Q: What does PBE give for WSi in Pm-3m, no. 221 (using the RuSi cell parameters)?
A: The density of states within about 0.2 eV of the Fermi level is 0.987 states/eV per atom and the mean Fermi velocity is 5.136 10⁵ m/s.

Q: What does PET-OMAD-S (machine-learned potential) give for HfTa₂C₃ in I4/mmm, no. 139?
A: The shear modulus (Hill average) is 163.1 GPa, the Young's modulus (Hill average) is 410.0 GPa, the elastic constant C11 is 487.3 GPa, the elastic constant C12 is 246.6 GPa, the elastic constant C13 is 105.2 GPa and the elastic constant C33 is 639.1 GPa.

Q: What does WC give for Hf₂TiC₂N in P-3m1, no. 164?
A: The density of states within about 0.2 eV of the Fermi level is 0.181 states/eV per atom.

When BN (hexagonal, AA' stacking, P63/mmc) is measured, the highest zone-centre phonon is 1366 cm⁻¹ (Raman spectroscopy).
Task: estimate the PBEsol result for BN in P6₃/mmc, no. 194 (remark: without LO-TO splitting).
Answer: top optical phonon 1118 cm⁻¹

In experiments on Pt3Zn (Pm-3m), the volume is 14.75 Å³/atom (diffraction).
Task: estimate the PET-OMAD-S (machine-learned potential) result for Cu3Au-type Pt₃Zn.
Answer: volume 14.5 Å³ per atom

Q: What does PET-OMAD-S (machine-learned potential) give for Al4AsP3 in P-43m?
A: The bulk modulus is 78 GPa.

Q: What does PBEsol give for AuCu3-type MgPd₃?
A: The resistivity at 300 K is 9.1 μΩ cm.

Task: estimate the PBEsol result for ScGaN₂ in P3m1, no. 156 (using the ScInN₂ cell parameters).
Answer: mean electron mass 0.16 electron masses

In experiments on unstrained SiC (3-layer polytype, F-43m), the highest zone-centre phonon is 795 cm⁻¹ (Raman).
Task: estimate the PET-OMat-S+D3(BJ) (machine-learned potential) result for 2H-SiC in P63mc (-2.25% biaxial strain in the (10-10) plane, other dimensions held) (remark: without LO-TO splitting).
Answer: top optical phonon 883 cm⁻¹

Q: What does PBE give for HgZnS2 in P3m1?
A: The volume is 23.4 Å³ per atom.

Task: estimate the CHGNet 0.3.0 (machine-learned potential) result for zinc-blende AlAs in F-43m (+1.5% biaxial strain in the (110) plane, other dimensions held).
Answer: energy relative to the unstrained cell 4.333 meV/atom and mean in-plane stress, positive in tension 1.918 GPa

Task: estimate the vdW-DF-cx result for TaNbW2 in P4/mmm.
Answer: volume 16.6 Å³ per atom

When MgB2 (P6/mmm) is measured, the resistivity is 9.6 μΩ cm (polycrystal, 300 K) and the electron–phonon coupling constant is 0.9 (by McMillan's formula, from measured Tc and average phonon energy, mu* = 0.1 assumed).
Task: estimate the r2SCAN result for hexagonal MgB₂.
Answer: resistivity from phonons at 300 K (in the basal plane) 6.655 μΩ cm, resistivity from phonons at 300 K (along c) 6.378 μΩ cm, electron-phonon coupling constant λ 0.684 and electrons' mean free path at 300 K 18.37 nm

In experiments on Pb (Fm-3m), the volume is 30.33 Å³/atom (diffraction).
Q: What does LDA give for face-centered cubic Pb?
A: The volume is 28.9 Å³ per atom.

In the lab, Zn (P63/mmc) shows a resistivity of 6 μΩ cm (293 K).
Q: What does PBEsol give for hcp Zn in P63/mmc?
A: The resistivity at 300 K is 5.2 μΩ cm.

Task: estimate the PBEsol result for KH in Fm-3m (on the lattice of RbH).
Answer: mean electron mass 0.52 electron masses

Q: What does PBE give for SnPb₃Te₄ in Pm-3m, no. 221?
A: The volume is 34.7 Å³ per atom.

Task: estimate the optB88-vdW result for alpha-Ca (at a pressure of 2 GPa).
Answer: density of states within about 0.2 eV of the Fermi level 1.103 states/eV per atom, mean Fermi velocity 2.898 10⁵ m/s, Drude plasma energy (mean over directions) 2.808 eV and resistivity times mean free path, ρλ (mean over directions) 15.50 10⁻¹⁶ Ω m²

In experiments on MgZnO2 (alloy, P63mc), the band gap is 4.5 eV (film).
Q: What does LDA give for MgZnO2 in P3m1 (+1.5% uniaxial strain along [0001])?
A: The calculated smallest direct gap is 1.718 eV.

Q: What does LDA give for half-Heusler NbFeSb (at a pressure of 6 GPa)?
A: The calculated smallest direct gap is 1.310 eV.

Q: What does PBEsol give for TiTaRu₂ in P4/mmm, no. 123?
A: The elastic constant C13 is 218.8 GPa, the elastic constant C33 is 323.2 GPa, the elastic constant C44 is 93.88 GPa, the Drude plasma energy (mean over directions) is 4.803 eV, the Drude plasma energy (in the basal plane) is 4.711 eV and the Drude plasma energy (along c) is 4.982 eV.

Task: estimate the GFN1-xTB (tight binding) result for Ge5Si in P3m1 (+1.5% biaxial strain in the (11-20) plane).
Answer: energy relative to the unstrained cell 4.425 meV/atom and mean in-plane stress, positive in tension 1.902 GPa

Task: estimate the PBE+D3(BJ) result for cubic CsCaBr₃.
Answer: energy of formation -2.23 eV per atom

Task: estimate the PBEsol result for Zr₂VN₃ in P-3m1, no. 164 (remark: doubtful).
Answer: density of states within about 0.2 eV of the Fermi level 0.498 states/eV per atom, shear modulus (Hill average) 157.5 GPa, Young's modulus (Hill average) 398.1 GPa, elastic constant C11 466.4 GPa, elastic constant C12 155.2 GPa and elastic constant C13 209.9 GPa